formula	symmetry	case	functional	remark	result	expt.
hafnium disulfide	R-3m	at 1.5 GPa	vdW-DF2	without LO-TO splitting	highest zone-center phonon 322 cm⁻¹	HfS2 (1T, P-3m1) at ambient pressure: highest zone-centre phonon 337.4 cm⁻¹ (single crystal, 300 K, Raman scattering)
RhCo3Al4	P4/mmm	-	PBEsol	-	theoretical band gap 0.00 eV	-
Ca<sub>2</sub>AsF	Pmmn	-	PBEsol	without LO-TO splitting	highest zone-center phonon 321 cm⁻¹	-
K<sub>5</sub>AuI<sub>4</sub>	C2/m	-	vdW-DF3-opt1	doubtful: it includes the strain energy of another functional's geometry	formation energy -1.45 eV per atom	-
SrNiAuZn2	Cmcm	-	PBEsol	-	density of states within about 0.4 eV of the Fermi level 0.515 states/eV per atom; shear modulus (Hill average) 21.31 GPa; Young's modulus (Hill average) 58.73 GPa; highest zone-centre vibration of the computed cell 227.3 cm⁻¹; Poisson's ratio (Hill average) 0.378; longitudinal speed of sound in a polycrystal 3.608 km/s	-
Sc3Ru2Ni	Cmmm	-	PBEsol	-	density of states within about 0.2 eV of the Fermi level 0.455 states/eV per atom; shear modulus (Hill average) 63.94 GPa; Young's modulus (Hill average) 167.2 GPa; Drude plasma energy (mean over directions) 5.093 eV; resistivity times mean free path, ρλ (mean over directions) 11.90 10⁻¹⁶ Ω m²; Poisson's ratio (Hill average) 0.307	-
TaMo2S2Se4	P3m1	-	vdW-DF3-opt1	-	formation energy -0.69 eV per atom	-
Sc<sub>5</sub>Rh	C2/m	-	PET-MAD-S 1.6 (machine-learned potential)	-	volume 22.0 Å³ per atom	-
Rb2Te5	C2/m	-	PET-OMAD-S (machine-learned potential)	-	volume 37.4 Å³ per atom	-
BaCuAgO2	C2/c	-	PBEsol	-	static dielectric constant 17.3	-
W<sub>5</sub>Au	Cmmm	-	PET-MAD-S 1.6 (machine-learned potential)	-	volume 16.0 Å³ per atom	-
CaHfNb<sub>2</sub>B<sub>8</sub>	Immm	-	HSE06	-	theoretical band gap 0.00 eV	-
LuCoPO	P4/nmm	-1.5% biaxial strain in the (001) plane	PBEsol	-	theoretical band gap 0.00 eV	-
Hf<sub>2</sub>RuRh	Fm-3m	constrained to the Ti<sub>2</sub>RuRh lattice	PBEsol	-	phonon-limited resistivity at 300 K 13.7 μΩ cm	-
SbInSe2Te	Cm	on the lattice of SbGaSe2Te	rVV10	without LO-TO splitting	highest zone-center phonon 196 cm⁻¹	-
Sn2GeSi	Cm	-	PBEsol	-	phonon-limited resistivity at 300 K 14.7 μΩ cm	-